Calculated properties

According to HSE06, ferroelectric LN has a volume of 11 Å³/atom. In the lab, it shows a volume of 10.62 Å³/atom (293 K, diffraction).